Simulation summary

DFT-PBEsol run on Ti2MoIr (space group Fm-3m) finished: C44 = 86.02 GPa, VRH Poisson's ratio = 0.311, polycrystalline longitudinal sound velocity = 5.746 km/s, aggregate shear-wave velocity V_S = 3.006 km/s, Θ_D (elastic) = 408.7 K
DFT-PBEsol run on AgLiPd6Pt4 (space group I4/mmm) finished: calculated energy band gap = 0.00 eV
DFT-PBEsol run on W3V2TaC3 (space group P3m1) finished: DOS near E_F (about ±0.2 eV) = 0.397 states/eV per atom, polycrystalline shear modulus in the Voigt-Reuss-Hill approximation = 166.7 GPa, VRH Young's modulus = 419.0 GPa, C11 = 540.6 GPa, C12 = 137.6 GPa, C13 = 177.4 GPa
TM run on Sn2ZnSSe2 (space group P3m1) (remark: doubtful: it includes the strain energy of another functional's geometry) finished: E_f = -0.38 eV/atom
DFT (r2SCAN) run on Al4RhCu3 (space group Cmmm) finished: DOS near E_F (about ±0.2 eV) = 0.197 states/eV per atom
MACE-MPA-0 (machine-learned potential) run on LaSr (space group P4/nmm) finished: min. optical phonon freq. at Γ (imag. as negative) = 47.85 cm^-1
hybrid DFT (HSE06) run on BiLi2K (space group Pmmn) finished: E_f = -0.58 eV/atom
DFT (r2SCAN) run on Ru3Ta2Y (space group P4/mmm) finished: E_f = -0.45 eV/atom
DFT (r2SCAN) run on WLaMgCaO6 (space group Cm) (remark: without LO-TO splitting) finished: highest Γ-point phonon frequency = 740 cm^-1
hybrid DFT (HSE06) run on Mg2TiO4 (space group P-3m1) finished: a-axis lattice constant = 6.010 Å, unit-cell parameter c = 5.076 Å, density = 3.357 g/cm3, mean nearest-neighbour (NN) spacing = 1.881 Å; vs experimental value: Mg2TiO4 (spinel, Fd-3m): density = 3.53 g/cm³ (X-ray density)
DFT-PBEsol run on Al3CuAg2W2 (space group P4mm) finished: C33 = 235.7 GPa, C44 = 72.38 GPa, VRH Poisson's ratio = 0.340
PET-OMAD-S (machine-learned potential) run on Sn3Mg4GeP8 (space group P1) (remark: without LO-TO splitting) finished: highest Γ-point phonon frequency = 364 cm^-1
PET-MAD-S 1.6 (machine-learned potential) run on Zn2Sc (space group P6/mmm) finished: mean atomic volume = 17.1 Å³/atom
DFT (r2SCAN) run on magnesium germanium arsenide (space group Pna2_1) (remark: without LO-TO splitting) finished: highest Γ-point phonon frequency = 296 cm^-1
PET-OMAD-S+D3(BJ) (machine-learned potential) run on BaSr2CaSe4 (space group P2/m), -3% uniaxial strain along [100] finished: mean atomic volume = 28.6 Å³/atom
r2SCAN+D3(BJ)-ATM run on Ba2GaNbO6 (space group Fm-3m), +3% biaxial strain in the (111) plane (remark: without LO-TO splitting) finished: highest Γ-point phonon frequency = 727 cm^-1
SevenNet-0 (machine-learned potential) run on Zn2BeMgSe4 (space group P3m1) finished: mean atomic volume = 22.9 Å³/atom
MS-B86bl run on GaZnTi2 (space group P4/mmm) finished: E_f = -0.40 eV/atom
HSE06+D3(BJ) run on SbBr3 (space group P-1) finished: min. optical phonon freq. at Γ (imag. as negative) = 44.22 cm^-1
TASK run on SnCdCu2SSe3 (space group Cm) finished: calculated direct band gap = 0.405 eV
DD-RSH-CAM run on Sr3Sc2Ag2O5Se2 (space group I4/mmm) finished: calculated energy band gap = 2.98 eV; vs experimental value: band gap = 2.4 eV (polycrystal, 295 K, diffuse reflectance)
DFT-PBEsol run on In2Zn3PdZr2 (space group P-4m2) finished: bulk modulus K = 113 GPa
DFT-PBEsol run on CuBa (space group Cmcm), on the lattice of BaZn finished: DOS near E_F (about ±0.2 eV) = 0.966 states/eV per atom, Fermi-surface average of v_F = 3.497 10⁵ m/s, unscreened plasma energy averaged over polarisation directions = 3.448 eV, mean ρ_0 × λ over crystal directions = 16.80 10⁻¹⁶ Ω m²
SCAN run on GaIn2Te3 (space group P-3m1), +1% biaxial strain in the (0001) plane finished: DOS near E_F (about ±0.2 eV) = 0.377 states/eV per atom
PET-OMAD-S (machine-learned potential) run on Pt3Zr3Ge2C (space group I-4m2) finished: E_f = -0.48 eV/atom
M06-HF run on BiAuBa2 (space group Fm-3m), on the lattice of Ba2AuSb finished: calculated direct band gap = 5.397 eV
evGW0@r2SCAN run on cinnabar (mercury sulfide) (space group P3_221), +1.5% uniaxial strain along [0001], other dimensions held finished: calculated direct band gap = 2.612 eV; vs experimental value: unstrained HgS (cinnabar (alpha), P3121): band gap = 2.1 eV (direct)
hybrid DFT (HSE06) run on tungsten carbide (space group P2_1/m) finished: calculated energy band gap = 0.00 eV; vs experimental value: WC (P-6m2): band gap = 0 eV (a metal, no gap)
r2SCAN+D3(BJ) run on AsS2 (space group C2/m), on the lattice of SbS2 finished: mean nearest-neighbour (NN) spacing = 2.159 Å, mean distance between the arsenic site and the 5 closest atoms = 2.586 Å
CHGNet 0.3.0 (machine-learned potential) run on GaIn2Y2N5 (space group R-3m), -2.25% biaxial strain in the (10-10) plane, other dimensions held (remark: without LO-TO splitting) finished: highest Γ-point phonon frequency = 563 cm^-1
AM05 run on RuWV4 (space group Cmmm), -3% biaxial strain in the (001) plane, other dimensions held finished: DOS near E_F (about ±0.2 eV) = 0.473 states/eV per atom
PET-OMAD-S (machine-learned potential) run on GaB3Sb2As2 (space group Cm) finished: min. optical phonon freq. at Γ (imag. as negative) = 68.88 cm^-1